DFT results

Task: estimate the vdW-DF result for monoclinic Nb2CaO6 (space group C2/m) (-1% (001) biaxial strain).
Answer: ΔE vs. the undeformed cell 1.684 meV atom⁻¹ and mean in-plane stress (negative in compression) -1.924 GPa

Q: What does PET-OMAD-S (machine-learned potential) give for trigonal GaIn2P2As (space group P3m1)?
A: The volume per atom is 25 Å³/atom.

Q: What does MACE-MPA-0 (machine-learned potential) give for Ba3Ti2S6 (space group I4/mmm) (+1% biaxial strain in the (001) plane)?
A: The lowest optical phonon frequency at Γ (imaginary shown as negative) is 42.03 1/cm.

Q: What does PET-OMat-S (machine-learned potential) give for TaAgZn2 (space group P4mm)?
A: The volume per atom is 16 Å³/atom.

Q: What does r²SCAN give for scheelite-type W2BiNaO8 (space group I-4)?
A: The volume per atom is 13 Å³/atom.

Q: What does HSE give for tetragonal AlMn2 (space group I4/mcm) (remark: not the ground state; doubtful)?
A: The computed VBM–CBM gap is 0.0 eV.

Q: What does r²SCAN give for rhombohedral CdPb4S3Se2 (space group R3m)?
A: The lowest optical phonon frequency at Γ (imaginary shown as negative) is 31.64 1/cm.

Task: estimate the WC result for hexagonal AlSb (space group P63/mmc) (-1% (0001) biaxial strain).
Answer: N(E) within ~0.2 eV of EF 0.383 states/eV per atom and ⟨vF⟩ 7.642 10⁵ m/s

Task: estimate the DFT-LDA result for orthorhombic Al4AuRhY2 (space group Amm2).
Answer: N(E) within ~0.2 eV of EF 0.437 states/eV per atom

Q: What does DFT-LDA give for TaPt (space group P4/mmm)?
A: The resistivity–mean free path product in the basal plane is 8.083 10⁻¹⁶ Ω m² and the ρλ along the c-axis is 9.208 10⁻¹⁶ Ω m².

Task: estimate the CHGNet 0.3.0 (machine-learned potential) result for tetragonal Cu2CoBaO4 (space group P4/mmm) (with the lattice vectors of SrCoCu2O4) (remark: without LO-TO splitting).
Answer: highest-frequency Γ mode without LO–TO splitting 563 1/cm

Q: What does MS2 give for WIr2 (space group Cmcm) (remark: doubtful: it includes the strain energy of another functional's geometry)?
A: The E_f is -0.3 eV/atom.

Task: estimate the PET-OMat-S (machine-learned potential) result for orthorhombic Rh2W (space group Immm).
Answer: lowest optical phonon frequency at Γ (imaginary shown as negative) 103.2 1/cm

Q: What does HSE give for tetragonal Ni2Ru2Mo (space group I4mm) (shear strain of +4.5% between the [001] and [110] directions)?
A: The N(E) within ~0.2 eV of EF is 0.804 states/eV per atom, the ΔE vs. the undeformed cell is 14.51 meV atom⁻¹ and the shear stress is 8.170 GPa.

Task: estimate the PET-OMat-S (machine-learned potential) result for YCoP2 (space group I-4m2) (remark: without LO-TO splitting).
Answer: highest-frequency Γ mode without LO–TO splitting 392 1/cm

Q: What does r²SCAN give for ZrSi2-type HfGe2 (uniaxial [001] strain of -2%) (remark: without LO-TO splitting)?
A: The highest-frequency Γ mode without LO–TO splitting is 248 1/cm.

Task: estimate the TM result for tetragonal SnAg2CdTe4 (space group I-42m) (remark: doubtful: the gap is so narrow that the bands may be crossed or inverted).
Answer: computed Eg^dir 0.023 eV

Experiment gives KLiTe (P4/nmm) a volume of 30.12 Å³/atom (diffraction).
Q: What does DFT-LDA give for KLiTe (space group P63/mmc)?
A: The volume per atom is 28 Å³/atom.

In the lab, Ga2O3 (C2/m) shows a volume of 10.44 Å³/atom (273 K, diffraction).
Task: estimate the r2SCAN+D3(BJ)-ATM result for corundum-type Ga2O3.
Answer: volume per atom 10 Å³/atom

Task: estimate the vdW-DF2 result for hexagonal Zn5Sr (space group P6/mmm).
Answer: computed VBM–CBM gap 0.0 eV

As measured, unstrained TiCdO3 (phase not stated) has a static permittivity of 200 (293 K).
Q: What does GGA-PBEsol give for rhombohedral TiCdO3 (space group R3c) (with the lattice vectors of MgTiO3)?
A: The total (electronic + ionic) dielectric constant is 43.

Q: What does HSE give for monoclinic AlInSTe (space group Pm)?
A: The computed Eg^dir is 1.956 eV.

Q: What does GFN1-xTB (tight binding) give for 2H-WSe2 (space group P63/mmc) (+2.25% biaxial strain in the (0001) plane)?
A: The lowest optical phonon frequency at Γ (imaginary shown as negative) is 21.21 1/cm.

Task: estimate the GGA-PBEsol result for tetragonal Ni4CaAsP2 (space group P4/mmm).
Answer: E_f -0.7 eV/atom